Simulation summary

Q: What does PET-OMat-S (machine-learned potential) give for Hf1 In2 Tl1 [I-4m2]?
A: The elastic stiffness constant C44 is 31.90 GPa, the VRH Poisson's ratio is 0.305, the speed of sound (longitudinal, polycrystalline) is 3.186 km/s, the transverse acoustic velocity v_T in polycrystalline form is 1.689 km/s and the Θ_D (elastic) is 196.4 K.

Task: estimate the PET-OMat-S (machine-learned potential) result for Hf3Ni2Ga [P4/mmm].
Answer: elastic stiffness constant C44 40.96 GPa, VRH Poisson's ratio 0.367, speed of sound (longitudinal, polycrystalline) 3.848 km/s, transverse acoustic velocity v_T in polycrystalline form 1.763 km/s and Θ_D (elastic) 230.9 K

Task: estimate the PBEsol result for Cd1 H6 Ir1 Na1 [F-43m].
Answer: elastic stiffness constant C44 29.96 GPa, VRH Poisson's ratio 0.296, speed of sound (longitudinal, polycrystalline) 3.852 km/s, transverse acoustic velocity v_T in polycrystalline form 2.072 km/s and Θ_D (elastic) 329.4 K

Task: estimate the PET-OMat-S (machine-learned potential) result for Hf2 In1 Pd1 [P4/mmm].
Answer: elastic stiffness constant C44 61.55 GPa, VRH Poisson's ratio 0.343, speed of sound (longitudinal, polycrystalline) 3.641 km/s, transverse acoustic velocity v_T in polycrystalline form 1.779 km/s and Θ_D (elastic) 219.8 K

Task: estimate the B3LYP result for Na2ZnSnS4 [I-42m].
Answer: elastic stiffness constant C44 9.82 GPa, largest normal-mode wavenumber at the simulation cell's Brillouin-zone center 330.9 cm^-1 and VRH Poisson's ratio 0.349

Task: estimate the SOGGA result for Al1 Ga4 In1 Sb6 [P3m1].
Answer: elastic stiffness constant C44 24.47 GPa, VRH Poisson's ratio 0.277, Vickers hardness H_V from an empirical formula 4.071 GPa, speed of sound (longitudinal, polycrystalline) 4.011 km/s, transverse acoustic velocity v_T in polycrystalline form 2.229 km/s and Θ_D (elastic) 239.6 K

Task: estimate the PET-OMat-S (machine-learned potential) result for ordered Zr2In0.5Al0.5 [P-6m2].
Answer: elastic stiffness constant C44 50.12 GPa, VRH Poisson's ratio 0.285, speed of sound (longitudinal, polycrystalline) 5.057 km/s, transverse acoustic velocity v_T in polycrystalline form 2.772 km/s and Θ_D (elastic) 330.3 K

Q: What does PET-MAD-S 1.6 (machine-learned potential) give for Cd1 Mg1 P4 Si2 [I-4]?
A: The elastic stiffness constant C44 is 53.26 GPa, the VRH Poisson's ratio is 0.283, the speed of sound (longitudinal, polycrystalline) is 6.374 km/s, the transverse acoustic velocity v_T in polycrystalline form is 3.505 km/s and the Θ_D (elastic) is 420.9 K.

Task: estimate the MACE-MPA-0 (machine-learned potential) result for C2 N1 Zr3 [P-3m1].
Answer: elastic stiffness constant C44 188.6 GPa, VRH Poisson's ratio 0.219, speed of sound (longitudinal, polycrystalline) 8.693 km/s, transverse acoustic velocity v_T in polycrystalline form 5.214 km/s and Θ_D (elastic) 733.4 K

Task: estimate the PBEsol result for Nb1 V1 W2 [F-43m].
Answer: elastic stiffness constant C44 57.78 GPa, direction-averaged Drude plasma frequency 7.639 eV, product of resistivity and electron mean free path, averaged over directions 6.331 10⁻¹⁶ Ω m², VRH Poisson's ratio 0.366, speed of sound (longitudinal, polycrystalline) 5.057 km/s and transverse acoustic velocity v_T in polycrystalline form 2.322 km/s

Q: What does PET-OMat-S (machine-learned potential) give for Br2 Cl2 Cs1 Mg1 Rb1 [I4mm]?
A: The elastic stiffness constant C44 is 4.42 GPa, the largest normal-mode wavenumber at the simulation cell's Brillouin-zone center is 219.1 cm^-1, the ΔE_mix vs. I4mm RbCsMgCl4 and I4mm RbCsMgBr4 is -15.61 meV per atom, the VRH Poisson's ratio is 0.284, the speed of sound (longitudinal, polycrystalline) is 2.782 km/s and the transverse acoustic velocity v_T in polycrystalline form is 1.527 km/s.

In the lab, CdGa2S4 (phase not stated) shows a Debye temperature of 373 K (80 K, calorimetric, effective value from heat capacity at the stated temperature).
Q: What does PET-OMAD-S (machine-learned potential) give for cadmium thiogallate (CdGa2S4)?
A: The elastic stiffness constant C44 is 32.28 GPa, the VRH Poisson's ratio is 0.262, the speed of sound (longitudinal, polycrystalline) is 4.147 km/s, the transverse acoustic velocity v_T in polycrystalline form is 2.354 km/s and the Θ_D (elastic) is 277.2 K.

Task: estimate the PET-MAD-S 1.6+D3(BJ) (machine-learned potential) result for Li1 Rh1 S2 [P-3m1].
Answer: elastic stiffness constant C44 36.43 GPa, VRH Poisson's ratio 0.275, speed of sound (longitudinal, polycrystalline) 5.429 km/s, transverse acoustic velocity v_T in polycrystalline form 3.026 km/s and Θ_D (elastic) 403.9 K

Task: estimate the PET-OMAD-S (machine-learned potential) result for Mg2 Sn2 Sr1 [I4/mmm].
Answer: elastic stiffness constant C44 19.49 GPa, VRH Poisson's ratio 0.282, speed of sound (longitudinal, polycrystalline) 3.796 km/s, transverse acoustic velocity v_T in polycrystalline form 2.092 km/s and Θ_D (elastic) 230.4 K

Task: estimate the PBEsol result for Nb2VMn [Fm-3m].
Answer: elastic stiffness constant C44 34.16 GPa, VRH Poisson's ratio 0.383, speed of sound (longitudinal, polycrystalline) 5.834 km/s, transverse acoustic velocity v_T in polycrystalline form 2.542 km/s and Θ_D (elastic) 350.5 K

Q: What does PET-MAD-S 1.6 (machine-learned potential) give for Mg2 Pb3 S3 Se2 [R-3m]?
A: The elastic stiffness constant C44 is 39.39 GPa, the VRH Poisson's ratio is 0.279, the speed of sound (longitudinal, polycrystalline) is 3.943 km/s, the transverse acoustic velocity v_T in polycrystalline form is 2.183 km/s and the Θ_D (elastic) is 250.6 K.

Q: What does PET-MAD-S 1.6 (machine-learned potential) give for Ti3Zr3Au2 [R32]?
A: The elastic stiffness constant C44 is 61.69 GPa, the VRH Poisson's ratio is 0.299, the speed of sound (longitudinal, polycrystalline) is 4.644 km/s, the transverse acoustic velocity v_T in polycrystalline form is 2.487 km/s and the Θ_D (elastic) is 310.9 K.

Task: estimate the PBEsol result for BaBi [P-6m2].
Answer: elastic stiffness constant C44 17.10 GPa, VRH Poisson's ratio 0.293, speed of sound (longitudinal, polycrystalline) 2.659 km/s, transverse acoustic velocity v_T in polycrystalline form 1.439 km/s and Θ_D (elastic) 135.4 K

Q: What does PET-OMAD-S (machine-learned potential) give for ZrTi3Ge2 [I4mm]?
A: The elastic stiffness constant C44 is 67.24 GPa and the VRH Poisson's ratio is 0.302.

Q: What does PET-MAD-S 1.6 (machine-learned potential) give for Al1 Pd2 Y1 [R-3m]?
A: The elastic stiffness constant C44 is 37.16 GPa, the VRH Poisson's ratio is 0.326, the speed of sound (longitudinal, polycrystalline) is 4.513 km/s, the transverse acoustic velocity v_T in polycrystalline form is 2.293 km/s and the Θ_D (elastic) is 287.8 K.

Task: estimate the optB88-vdW result for ordered Zn0.5Hg0.5S [I-42d].
Answer: elastic stiffness constant C44 28.22 GPa, largest normal-mode wavenumber at the simulation cell's Brillouin-zone center 304.2 cm^-1, VRH Poisson's ratio 0.347, speed of sound (longitudinal, polycrystalline) 3.909 km/s, transverse acoustic velocity v_T in polycrystalline form 1.894 km/s and Θ_D (elastic) 221.3 K

Task: estimate the PBEsol result for ZrTaNb2 [Fm-3m].
Answer: elastic stiffness constant C44 25.68 GPa, VRH Poisson's ratio 0.411, speed of sound (longitudinal, polycrystalline) 4.419 km/s, transverse acoustic velocity v_T in polycrystalline form 1.714 km/s and Θ_D (elastic) 218.9 K

Q: What does PBEsol give for Ag3 Au1 Ti2 [P4mm]?
A: The elastic stiffness constant C44 is 75.87 GPa and the largest atomic spin magnetic moment is 0.391 Bohr magnetons.

Q: What does PET-OMat-S (machine-learned potential) give for Be2 Cd1 Mg1 Se4 [I-4]?
A: The elastic stiffness constant C44 is 38.22 GPa, the VRH Poisson's ratio is 0.285, the speed of sound (longitudinal, polycrystalline) is 4.662 km/s, the transverse acoustic velocity v_T in polycrystalline form is 2.558 km/s and the Θ_D (elastic) is 302.2 K.

Task: estimate the PET-MAD-S 1.6 (machine-learned potential) result for Ag2 Ga1 O4 Tl1 [P-3m1].
Answer: elastic stiffness constant C44 7.38 GPa and VRH Poisson's ratio 0.402

Task: estimate the HSE06 result for Ag1 Zn2 Zr1 [F-43m].
Answer: elastic stiffness constant C44 52.85 GPa, VRH Poisson's ratio 0.362, speed of sound (longitudinal, polycrystalline) 4.336 km/s, transverse acoustic velocity v_T in polycrystalline form 2.015 km/s and Θ_D (elastic) 262.2 K

Q: What does SevenNet-0 (machine-learned potential) give for CsCO3 [R-3c]?
A: The elastic stiffness constant C44 is 5.14 GPa, the VRH Poisson's ratio is 0.362, the speed of sound (longitudinal, polycrystalline) is 2.622 km/s, the transverse acoustic velocity v_T in polycrystalline form is 1.219 km/s and the Θ_D (elastic) is 141.6 K.

Q: What does GFN1-xTB (tight binding) give for In5 N4 Sb1 [I-4]?
A: The elastic stiffness constant C44 is 16.39 GPa, the VRH Poisson's ratio is 0.384, the Vickers hardness H_V from an empirical formula is 2.426 GPa, the speed of sound (longitudinal, polycrystalline) is 3.585 km/s, the transverse acoustic velocity v_T in polycrystalline form is 1.559 km/s and the Θ_D (elastic) is 196.8 K.

Task: estimate the MACE-MPA-0 (machine-learned potential) result for Be1 Cd1 S4 Zn2 [R3m].
Answer: elastic stiffness constant C44 22.67 GPa, VRH Poisson's ratio 0.319, speed of sound (longitudinal, polycrystalline) 5.152 km/s, transverse acoustic velocity v_T in polycrystalline form 2.655 km/s and Θ_D (elastic) 325.4 K

Task: estimate the MACE-MPA-0 (machine-learned potential) result for Ca3 Zn1 [P-6m2].
Answer: elastic stiffness constant C44 9.74 GPa, VRH Poisson's ratio 0.338, speed of sound (longitudinal, polycrystalline) 3.673 km/s, transverse acoustic velocity v_T in polycrystalline form 1.817 km/s and Θ_D (elastic) 184.0 K

In the lab, Ba1 P2 Rh2 (I4/mmm) shows a Debye temperature of 268 K (polycrystal, calorimetric, T^3 term of the specific heat).
Task: estimate the PET-OMAD-S (machine-learned potential) result for Ba1 P2 Rh2 [I4/mmm].
Answer: elastic stiffness constant C44 41.57 GPa, VRH Poisson's ratio 0.260, speed of sound (longitudinal, polycrystalline) 4.668 km/s, transverse acoustic velocity v_T in polycrystalline form 2.660 km/s and Θ_D (elastic) 328.6 K

Q: What does PET-OMat-S+D3(BJ) (machine-learned potential) give for Cd1 Mg1 Te5 Zn3 [R3m]?
A: The elastic stiffness constant C44 is 13.44 GPa, the VRH Poisson's ratio is 0.334, the speed of sound (longitudinal, polycrystalline) is 3.481 km/s, the transverse acoustic velocity v_T in polycrystalline form is 1.739 km/s and the Θ_D (elastic) is 186.2 K.